Formula  Space group  System  Functional  Remark  Result  experiment
Ti3FeAl2B  Fd-3m  -  PBE  -  largest spin moment on one atom 0.000 μB  -
Ti3VO8  P-4m2  +3% uniaxial strain along [001]  r²SCAN  -  largest spin moment on one atom 1.059 μB  -
InMnBr3  R3m  -  HSEsol  not the ground state  largest spin moment on one atom 4.549 μB  -
CoZnO3  R-3  uniaxially strained by -0.5% along [0001]  PW91  -  largest spin moment on one atom 0.658 μB  -
KAlV3O8  Cm  -  PBE+U  -  largest spin moment on one atom 1.080 μB  -
Rb4BaV5O15  C2/m  -  r²SCAN  -  largest spin moment on one atom 0.600 μB  -
La3GdPt4Bi4  P-43m  uniaxially strained by +0.75% along [001]  PBE  -  largest spin moment on one atom 6.957 μB; energy relative to the unstrained cell 0.508 meV/atom; uniaxial stress, positive in tension 0.778 GPa  -
CdCl2-type nickel(II) chloride  -  (0001) biaxial strain, ε = -2%  rev-vdW-DF2  -  largest spin moment on one atom 1.414 μB; energy relative to the unstrained cell 6.767 meV/atom; mean in-plane stress, positive in tension -2.575 GPa  unstrained NiCl2 (R-3m): ordered moment 2.11 μB (for Ni)
ZrVS4  P-3m1  -  HSE06  -  largest spin moment on one atom 1.110 μB  -
FeNiP  Pm  -  PBEsol  -  largest spin moment on one atom 2.089 μB  -
Pb2TiTaO6  P4/mmm  -  HSE06  doubtful  largest spin moment on one atom 0.000 μB  -
LaCo2Ga  Pnma  -  PBE  -  largest spin moment on one atom 0.000 μB  -